Crystal; Space group; System; Functional; Volume per atom [A^3/atom]; experiment
LaAgSb2; P4/nmm; -; PBEsol; 25.5; -
Y3Si6N11; P4bm; under an applied pressure of 1.5 GPa; GFN1-xTB (tight binding); 12.6; -
SbNb2AsO10; Pm; (001)-plane biaxial strain: +3.6%; PET-OMAD-S (machine-learned potential); 13.9; -
CoWP; Pnma; -; PBE; 12.2; -
CdHgTe2; Pmc21; +3.6% strain applied along the [100] axis; PET-OMAD-S (machine-learned potential); 34.7; -
trigonal Te; P3121; (0001)-plane biaxial strain: -1%; PBE+D3(BJ); 31.4; unstrained Te (P3121): volume = 33.94 Å³/atom (diffraction)
W2PtGa5; P4/mmm; -; PET-OMat-S (machine-learned potential); 15.8; -
TiMo2ReS8; Imm2; -; PBE+D3(BJ); 17.3; -